First-principles data

Q: What does HSE06@PBE give for Be2YN2Cl (P-6m2, No. 187)?
A: The calculated min. direct gap is 2.953 eV.

Experimentally, unstrained KAlSiO4 (kalsilite, P63) has a = 5.16, c = 8.69 Å. Experimentally, unstrained KAlSiO4 (kalsilite, hexagonal, P63) has a density of 2.61 g/cm³ (specific gravity of mineral).
Q: What does GGA-PBEsol give for kalsilite (KAlSiO4) (P6_3, No. 173) (-2% isotropic strain within the (0001) plane)?
A: The a-axis length is 5.055 Å, the c lattice constant is 8.866 Å, the mass density is 2.677 g/cm^3, the mean nearest-neighbor separation is 1.823 Å, the shortest O–neighbor distance in the first coordination shell is 1.629 Å and the d_max from O to its first coordination shell is 1.746 Å.

In the lab, SnTe (Fm-3m) at ambient pressure shows a volume of 31.11 Å³/atom (diffraction).
Task: estimate the SevenNet-l3i5 (machine-learned potential) result for beta-tin(II) telluride (external pressure of 3 GPa).
Answer: volume 30.8 A^3/atom

Q: What does PET-OMat-S (machine-learned potential) give for PbGeSi14 (P-4m2)?
A: The Voigt–Reuss–Hill shear modulus is 51.65 GPa, the Hill Young's modulus E_H is 126.9 GPa, the elastic constant C11 is 153.9 GPa, the elastic constant C12 is 27.09 GPa, the elastic constant C13 is 52.21 GPa and the elastic constant C33 is 129.1 GPa.

Q: What does GGA-PBE give for Si2N2O (Cmc21) (-3.6% biaxial strain in the (010) plane)?
A: The E_strain is 31.97 meV/atom and the average in-plane stress (tensile positive) is -11.31 GPa.

Q: What does r2SCAN meta-GGA give for ScAl2N3 (P6_3mc, No. 186) (remark: without LO-TO splitting)?
A: The highest optical phonon frequency at Γ is 840 1/cm.

Task: estimate the r2SCAN meta-GGA result for a free-standing 2D crystal of ordered Ge2PBr0.5Cl0.5 (uniaxial strain ε_yy = +1.5%, y in-plane and ⊥ shortest lattice vector).
Answer: calculated VBM–CBM gap 1.37 eV

Measurements on unstrained Sr2OI2 (Ibam) find a volume of 31.09 Å³/atom (173 K, diffraction).
Q: What does MACE-MPA-0 (machine-learned potential) give for Sr2OI2 (Ibam, No. 72) (+1% isotropic strain within the (100) plane)?
A: The volume is 33.2 A^3/atom.

Q: What does GW (G0W0 from PBEsol) give for MoSTe (R3m, No. 160)?
A: The calculated min. direct gap is 1.892 eV.

Task: estimate the GGA-PBE result for CsRbBr8 (Pc).
Answer: E_f -0.91 eV atom⁻¹

Q: What does GFN1-xTB (tight binding) give for RuO2 (P42/mnm) (-3.6% biaxial strain in the (001) plane, other dimensions held)?
A: The E_strain is 34.49 meV/atom and the average in-plane stress (tensile positive) is -16.34 GPa.

When unstrained NiPS3 (monoclinic, C2/m) is measured, the band gap is 1.6 eV (approximate).
Task: estimate the DFT-LDA result for nickel phosphorus trisulfide (NiPS3) (C2/m, No. 12) (+1% isotropic strain within the (001) plane) (remark: doubtful: the gap is so narrow that the bands may be crossed or inverted).
Answer: calculated min. direct gap 0.392 eV

Task: estimate the GGA-PBE result for CdMn3Te4 (P-3m1, No. 164) (+2% [11-20] uniaxial strain) (remark: not the ground state).
Answer: magnetic moment 1.60 μB per atom

Q: What does rSCAN give for AuCu3-type ThSn3?
A: The average DOS within approximately ±0.2 eV of the Fermi level is 0.711 states/eV per atom.

Q: What does GGA-PBEsol give for tin (Sn) (P4_32_12, No. 96)?
A: The energy relative to the diamond cubic phase is 27.46 meV/atom.

Q: What does PET-OMAD-S (machine-learned potential) give for YMo4N5 (P4/mmm, No. 123) (+3% axial strain along [001] at fixed cross-section)?
A: The E_strain is 11.35 meV/atom and the uniaxial stress (tension positive) is 6.828 GPa.

Q: What does GGA-PBEsol give for PbFCl-type BaFCl (external pressure of 1.5 GPa)?
A: The calculated min. direct gap is 5.165 eV.

Q: What does SevenNet-0 (machine-learned potential) give for bismuth oxytelluride (Bi2O2Te) (R-3m, No. 166) (remark: doubtful: it includes the strain energy of another functional's geometry)?
A: The E_f is -0.66 eV atom⁻¹.

Task: estimate the PET-OMat-S (machine-learned potential) result for W2CrO9 (Cmmm, No. 65).
Answer: bulk modulus K 122 GPa

Task: estimate the PBEsol0 result for Rb4SnS4 (P-43m, No. 215).
Answer: calculated min. direct gap 3.657 eV

Q: What does PET-OMat-S (machine-learned potential) give for ordered Sc2FeIn0.5Al0.5 (Pmmm, No. 47) (remark: without LO-TO splitting)?
A: The highest optical phonon frequency at Γ is 308 1/cm.

Task: estimate the GGA-PBEsol result for α-silicon nitride (P31c, No. 159) ([0001]–[1-100] shear strain: +3.6%) (remark: doubtful).
Answer: hole eff. mass (directional harmonic avg.) 1.387 m_0

Task: estimate the GGA-PBEsol result for SnWO5 (Pm, No. 6).
Answer: shortest O–neighbor distance in the first coordination shell 1.789 Å and d_max from O to its first coordination shell 2.168 Å

Task: estimate the WC result for Hf3SnO8 (P-4m2, No. 115).
Answer: calculated min. direct gap 2.385 eV

Measurements on MgSiO3 (R-3) find a highest zone-centre phonon of 802 cm⁻¹ (powder, 293 K, Raman spectroscopy).
Q: What does rigid-ion Morse (force field) give for MgSiO3 (C2/m) (remark: without LO-TO splitting)?
A: The highest optical phonon frequency at Γ is 983 1/cm.

Q: What does r²SCAN+rVV10 give for a free-standing 2D crystal of chromium tribromide (CrBr3) (biaxially strained in plane by +1%)?
A: The IP is 7.06 eV.

Q: What does GGA-PBE give for a free-standing 2D crystal of ordered Bi2Se0.5Te2.5 (uniaxial strain of +1% parallel to the shortest primitive vector)?
A: The calculated min. direct gap is 1.181 eV.

Q: What does GGA-PBE give for LuSi2TaO8 (I-4, No. 82)?
A: The a-axis length is 4.743 Å, the c lattice constant is 10.60 Å, the mass density is 7.519 g/cm^3 and the mean nearest-neighbor separation is 1.745 Å.

Q: What does GGA-PBE give for Ni4SnAs10 (R3m)?
A: The magnetic moment is 0.00 μB per atom.

Q: What does GGA-PBEsol give for ordered HfS1.75Se0.25 (P3m1, No. 156)?
A: The hole eff. mass (directional harmonic avg.) is 0.290 m_0.

Task: estimate the PBE+D3 result for Ga4N3P (P3m1, No. 156).
Answer: volume 13.9 A^3/atom

Measurements on NbC (Fm-3m) find a volume of 11.16 Å³/atom (diffraction).
Q: What does CHGNet 0.3.0 (machine-learned potential) give for niobium monocarbide (NbC) (P-6m2, No. 187)?
A: The volume is 11.9 A^3/atom.